Simulation summary

r²SCAN predicts that MgHgS2 (R-3m) has an a-axis lattice constant of 3.936 angstrom and a lattice parameter c of 21.54 angstrom.
r²SCAN gives B substituting for C in CaFeCoC2 (I-4m2) (10% B) an a-axis lattice constant of 3.423 angstrom, a lattice parameter c of 9.899 angstrom, a doped-site bond distance d_avg, averaged over the 4 nearest neighbours of 1.957 angstrom and a volumetric strain based on volume per atom of 0.892 %.
r²SCAN gives RbZn₄P₃ (R3̄m) an a-axis lattice constant of 4.025 angstrom and a lattice parameter c of 35.24 angstrom.
r²SCAN predicts that a Sb substitutional on In (site 3 of 3) in Pt₃In₂ (P6₃/mmc) (sublattice concentration 1/16) has an a-axis lattice constant of 5.607 angstrom, a lattice parameter c of 13.94 angstrom, a doped-site bond distance d_avg, averaged over the 9 nearest neighbours of 2.815 angstrom and a volumetric strain based on volume per atom of 0.570 %.
r²SCAN predicts that InNiGe (F4̄3m) has an a-axis lattice constant of 5.928 angstrom.
r²SCAN predicts that Ta₂Mo₂Si₂BC₅ (P3m1) (distant pair) has an a-axis lattice constant of 6.473 angstrom, a lattice parameter c of 8.386 angstrom and a shortest B–B distance of 4.602 angstrom.
r²SCAN predicts that a Ga substitutional on Hg in CdHg₂Te₃ (I4̄m2) (sublattice concentration 1/10) has an a-axis lattice constant of 4.642 angstrom, a lattice parameter c of 19.65 angstrom, a doped-site bond distance d_avg, averaged over the 4 nearest neighbours of 2.688 angstrom and a volumetric strain based on volume per atom of -0.439 %.
r²SCAN predicts that an Ag substitutional on Sc in Sc₂C (P3̄m1) (sublattice concentration 1/18) has an a-axis lattice constant of 3.316 angstrom, a lattice parameter c of 5.607 angstrom, a doped-site bond distance d_avg, averaged over the 3 nearest neighbours of 2.434 angstrom and a volumetric strain based on volume per atom of -1.335 %.
PBEsol predicts that TbCo3B2 (P6/mmm) has an a-axis lattice constant of 4.929 angstrom and a lattice parameter c of 2.971 angstrom. As measured, it has a = 5.048, c = 3.01 Å (diffraction).
PBEsol gives GdAgCu4 (F-43m) an a-axis lattice constant of 7.053 angstrom. As measured, it has a = 7.163 Å (AuBe5 type, powder, X-ray diffraction).
PBEsol predicts that MnRhCoSi (F-43m) has an a-axis lattice constant of 5.760 angstrom, a density of 8.512 g/cc, a mean nearest-neighbour (NN) spacing of 2.494 angstrom and a shortest interatomic distance d_min of 2.494 angstrom.
PBEsol gives Hg substituting for Ag in YAgS2 (P2/m) (1 in 8) an a-axis lattice constant of 6.504 angstrom, a b-axis length of 4.004 angstrom, a lattice parameter c of 6.883 angstrom, a doped-site bond distance d_avg, averaged over the 5 nearest neighbours of 2.825 angstrom and a volumetric strain based on volume per atom of 0.420 %.
HSE06 predicts that a Si substitutional on O (next to 1 Ni) in Ba₃NiO₄ (R3̄c) (x_Si = 12.5%) has an a-axis lattice constant of 8.060 angstrom, a lattice parameter c of 17.06 angstrom, a mean dopant–nearest-neighbour distance of 2.070 angstrom and a volumetric strain based on volume per atom of 8.191 %.
r²SCAN gives Zn substituting for Al (site 3 of 4) in Al4PAs3 (Pmn21) (1 in 16) an a-axis lattice constant of 3.978 angstrom, a b-axis length of 15.88 angstrom, a lattice parameter c of 5.637 angstrom, a doped-site bond distance d_avg, averaged over the 4 nearest neighbours of 2.411 angstrom and a volumetric strain based on volume per atom of -0.091 %.
r²SCAN gives CaPtIn5 (P4/mmm) an a-axis lattice constant of 4.703 angstrom and a lattice parameter c of 7.515 angstrom.
r²SCAN predicts that a H substitutional on N (next to 2 W and 3 Zr) in ZrWN₂ (P6̄m2) (sublattice concentration 1/16) has an a-axis lattice constant of 3.626 angstrom, a lattice parameter c of 4.447 angstrom, a doped-site bond distance d_avg, averaged over the 5 nearest neighbours of 2.103 angstrom and a volumetric strain based on volume per atom of -0.771 %.
r²SCAN predicts that PbVO3 (P4mm) has an a-axis lattice constant of 3.786 angstrom. When PbVO3 (P4mm) is measured, a = 3.798, c = 4.662 Å (single crystal, single-crystal X-ray diffraction).
r²SCAN predicts that SrHfCu₄Al₂ (P6̄m2) has an a-axis lattice constant of 4.262 angstrom and a lattice parameter c of 8.994 angstrom.
HSE06 predicts that a Ni substitutional on Cu in chalcopyrite CuAlSe₂ (I4̄2d) (x_Ni = 10%) has an a-axis lattice constant of 5.650 angstrom, a lattice parameter c of 10.99 angstrom, a doped-site bond distance d_avg, averaged over the 4 nearest neighbours of 2.439 angstrom and a volumetric strain based on volume per atom of 0.015 %.
PBEsol gives CrCo₃ (I4/mmm) (remark: doubtful) an a-axis lattice constant of 3.450 angstrom, a lattice parameter c of 6.895 angstrom, a density of 9.256 g/cc, a mean nearest-neighbour (NN) spacing of 2.439 angstrom and a shortest interatomic distance d_min of 2.439 angstrom.
r²SCAN gives an Ag substitutional on Rh in Ca₂RhNiGe₂ (P4̄m2) (sublattice concentration 1/4) an a-axis lattice constant of 4.227 angstrom, a lattice parameter c of 6.727 angstrom, a doped-site bond distance d_avg, averaged over the 4 nearest neighbours of 2.578 angstrom and a volumetric strain based on volume per atom of 1.737 %.
r²SCAN gives Rh₄Cu (R3̄m) an a-axis lattice constant of 2.677 angstrom, a lattice parameter c of 32.31 angstrom, a density of 11.80 g/cc, a mean nearest-neighbour (NN) spacing of 2.639 angstrom and a shortest interatomic distance d_min of 2.613 angstrom.
r²SCAN predicts that a Li substitutional on Cr in rock-salt CrN (Fm3̄m) (sublattice concentration 1/16) (remark: not the ground state) has an a-axis lattice constant of 4.164 angstrom, a doped-site bond distance d_avg, averaged over the 6 nearest neighbours of 2.152 angstrom and a volumetric strain based on volume per atom of -1.346 %.
r²SCAN+D3(BJ) gives W2S3Te (Cm) an a-axis lattice constant of 13.23 angstrom, a b-axis length of 3.258 angstrom, a lattice parameter c of 5.607 angstrom, a density of 8.200 g/cc, a mean nearest-neighbour (NN) spacing of 2.454 angstrom and an interaxial angle β in the conventional cell of 97.52 °.